| Crystal | Space group | Case | Functional | Remark | Volume [Å³ per atom] | measured |
|---|---|---|---|---|---|---|
| MnRhPtAl | F4̄3m | - | DFT-LDA | - | 13.4 | - |
| ScTiCo₄Al₂ | P4/mmm | - | DFT (PBEsol) | - | 12.3 | - |
| Gd₃YIr₆Ga₂ | R3m | - | SevenNet-l3i5 (machine-learned potential) | - | 18.3 | - |
| GaSnSb | P3̄m1 | - | hybrid DFT (HSE06) | - | 31.3 | - |
| Sr2PtPd3 | R-3m | - | r2SCAN+SOC | - | 20.1 | - |
| GaAlNAs | P222₁ | biaxially strained by +2% in the (010) plane | DFT (PBEsol) | - | 16.2 | - |
| Au6TaNbS8 | P-4m2 | - | DFT (r2SCAN) | - | 26.0 | - |
| LiTeF6 | Fm-3m | - | SevenNet-0 (machine-learned potential) | - | 16.6 | - |
| Zr₄InC₂Se | P6̄m2 | - | DFT-LDA | - | 16.7 | - |
| HgPtCl₆ | C2/m | uniaxially strained by -3% along [001] | MACE-MPA-0+D3(BJ) (machine-learned potential) | - | 24.7 | - |
| Cd2Zn3SSe4 | R3m | - | HISS | - | 24.3 | - |
| Ti₃TaCN₃ | P4/mmm | - | DFT (PBEsol) | - | 9.8 | - |
| NaYIn₂Cl₆ | R3 | - | PET-MAD-S 1.6 (machine-learned potential) | - | 29.9 | - |
| indium niobate | F4̄3m | - | BEEF-vdW | - | 30.3 | InNbO4 (P2/c): volume 11.96 Å³/atom (diffraction) |
| Ti₂Mg | Cmcm | - | r2SCAN+SOC | - | 18.4 | - |
| Y2Rh3Si | R-3m | - | hybrid DFT (HSE06) | - | 17.1 | - |
| ReRhCoSi | F4̄3m | - | HISS | - | 13.3 | - |
| BeO | F-43m | at 2 GPa | WC | - | 6.8 | BeO (P63mc) at ambient pressure: volume 6.90 Å³/atom (diffraction) |
| selenium disulfide | C2 | uniaxially strained by +0.5% along [010] | rev-vdW-DF2 | doubtful: it relaxed to a cell whose proportions differ from the given one's by over 8% | 24.4 | - |
| CaMgAgAu | Cm | - | SG4 | - | 21.7 | - |
| Mg₃GeC₂N₆ | C2/m | - | DFT (PBEsol) | doubtful: it relaxed to a cell whose proportions differ from the given one's by over 8% | 11.7 | - |
| α-bismuth(III) oxide | P2₁/c | biaxially strained by +0.8% in the (001) plane | DFT (PBEsol) | - | 16.5 | unstrained Bi2O3 (P21/c): volume 16.51 Å³/atom (diffraction) |
| YNi₃Cu₂ | P6/mmm | biaxially strained by +0.75% in the (0001) plane | DFT (PBEsol) | - | 13.6 | - |
| Ti₃W₂V | P4/mmm | - | hybrid DFT (HSE06) | not the ground state; doubtful: it relaxed to a cell whose proportions differ from the given one's by over 8% | 15.7 | - |
| B-Ta2O5 | C2/c | -1% biaxial strain in the (001) plane | r2SCAN+SOC | - | 11.8 | unstrained Ta2O5 (Pmmm): volume 12.73 Å³/atom (diffraction) |
| MgZn2O3 | P3m1 | - | DFT (r2SCAN) | - | 11.8 | - |
| MoSi2-type Ti2Pd | I4/mmm | - | PET-MAD-S 1.6 (machine-learned potential) | - | 16.0 | volume 16.00 Å³/atom (diffraction) |
| Al₃CuNi₂ | Imma | - | HISS | - | 14.0 | - |
| HfZrGe₂Sb₂ | Imma | - | DFT (PBEsol) | - | 20.4 | - |
| nitrosyl chloride | P2₁/c | - | PET-MAD-S 1.6+D3(BJ) (machine-learned potential) | - | 19.3 | - |
| NaAgF2 | R-3m | - | DFT (PBEsol) | - | 15.1 | - |
| lanthanum hafnate | C2/m | - | vdW-DF3-opt2 | - | 18.0 | - |